DFT results

HfTi2NbSi4 (space group Pmmm, #47), (001) biaxial strain, ε = +1.2% by r2SCAN meta-GGA => longest Nb bond length in the first coordination shell 2.933 Å, lattice strain Δd/d_0 of the (001) planes -1.095 %
Al2GaNAs2 (space group Immm, #71), at a pressure of 2 GPa by DFT (PBEsol) => mean atomic volume 15 Å³ per atom
LiLu4InS8 (space group F-43m, #216) by PBE+rVV10L => conduction-band effective mass 0.25 m_e
Ti5Al2C3 MAX phase, [0001] axis strained by +1%, remaining dimensions unchanged by DFT (PBE) => calculated band gap 0.0 eV
PtNiGeSi (space group Pmn2_1, #31), ε_[001] = -1.6%, uniaxial by DFT (PBEsol) => calculated band gap 0.0 eV
wurtzite CdTe (space group P6_3mc, #186), ε_[0001] = -0.5%, uniaxial by bond-order (force field) => strain-induced change in total energy 0.137 meV per atom, uniaxial tensile stress (negative in compression) -0.256 GPa
Pt6GaPb (space group P4/mmm), +0.5% biaxial strain in the (100) plane by r2SCAN meta-GGA => cell parameter along the c axis 8.064 Å, ρ_calc 18.59 g cm⁻³, mean nearest-neighbour distance 2.757 Å, shortest Pb–neighbor distance in the first coordination shell 2.831 Å, longest Pb bond length in the first coordination shell 2.946 Å, lattice strain Δd/d_0 of the (100) planes -0.663 %
MgLa2TiO6 (space group P4/mmm, #123) by SevenNet-l3i5 (machine-learned potential) => mean atomic volume 12 Å³ per atom; vs observed: MgLa2TiO6 (P21/c): volume 12.10 Å³/atom (diffraction)
Co3PtSi8 (space group Pmmm, #47) by PET-OMat-S (machine-learned potential) => mean atomic volume 14 Å³ per atom
W2MoO9 (space group P4/mmm) by PET-MAD-S 1.6 (machine-learned potential) => mean atomic volume 14 Å³ per atom
Ge2SiN4 (space group Cc, #9), (001) biaxial strain, ε = -1.5% by DFT (PBEsol) => calculated smallest direct gap 2.875 eV
BiSc3SeTe5 (space group Cm) by HSE06+D3(BJ)-ATM => calculated band gap 1.1 eV
PbZrO3 (space group P4mm, #99), (001) biaxial strain, ε = -0.75% by DFT-LDA => mean atomic volume 14 Å³ per atom; vs observed: unstrained PbZrO3 (Pbam): volume 14.25 Å³/atom (300 K, diffraction)
BaSrTi2O6 (space group Amm2) by DFT (PBEsol) => longest Ti bond length in the first coordination shell 2.079 Å
double perovskite La2IrFeO6 by PBE+U => mean atomic volume 13 Å³ per atom
Pt3Pd2Ni3Si4 (space group Pm, #6) by DFT (PBEsol) => calculated band gap 0.0 eV